DFT results

formula, space group, functional, electrons' distance to the next band at their edge [eV], "holes' least distance to the next band, among the states near their edge [eV]", hole mass in the lightest direction [mₑ], hole mass in the heaviest direction [mₑ], distance from the holes' edge to the other spin's [eV], holes' distance to the next band at their edge [eV], expt.
Ba3OsN3, "P63/m, #176", r2SCAN+rVV10, 0.22, 0.00, 0.88, 14.3, 0.00, 0.00, -
K2Ga4O7, "P-31m, #162", r2SCAN+rVV10, 3.42, 0.00, 1.85, 7.42, 0.00, 0.17, -
Y3AlO6, "Cmc21, #36", r2SCAN+rVV10, 0.42, 0.15, 0.76, 12.18, 0.00, 0.21, -
monoclinic LaTaO4, -, r2SCAN+rVV10, 0.31, 0.00, 2.64, 4.03, 0.00, 0.14, -
ordered In0.5GaAl0.5O3, "C2/c, #15", r2SCAN, 3.49, 0.29, 0.89, 26.11, 0.00, 0.56, -
chalcopyrite CuAlTe2, -, r2SCAN+rVV10, 0.02, 0.00, 0.53, 0.58, 0.00, 0.08, -
CsK2Sc(PO4)2, "P-3m1, #164", r2SCAN+rVV10, 0.31, 0.00, 2.73, 4.79, 0.00, 0.00, -
cubic K2SiF6, -, r2SCAN+rVV10, 2.55, 0.00, 8.23, 8.23, 0.00, 0.00, -
TiSn2O4, P42/mbc, r2SCAN+rVV10, 0.15, 0.00, 0.99, 1.58, 0.00, 0.27, -
Sn2O3, "R-3, #148", r2SCAN, 1.37, 1.86, 0.59, 1.03, 0.00, 2.01, -
Mg5CdO6, C2/m, r2SCAN, 3.66, 0.39, 0.69, 6.21, 0.00, 0.63, -
2H-YCuO2, P63/mmc, r2SCAN, 0.81, 0.00, 2.62, 11.68, 0.00, 0.00, -
olivine-type Mg2SiS4, "Pnma, #62", r2SCAN, 0.67, 0.12, 0.85, 2.08, 0.00, 0.21, -
monoclinic ZrMo2O8, "C2/c, #15", r2SCAN+rVV10, 0.23, 0.00, 2.30, 5.59, 0.00, 0.06, -
2H-CuAlO2, P63/mmc, r2SCAN, 1.59, 0.00, 2.71, 7.04, 0.00, 0.00, "CuAlO2 (delafossite 3R, R-3m): hole mass = 0.9 m_e (single crystal, in the basal plane, 300 K, ARPES)"
Cu2MgSiSeS3, "Cm, #8", r2SCAN, 0.36, 0.01, 0.96, 1.58, 0.00, 0.01, -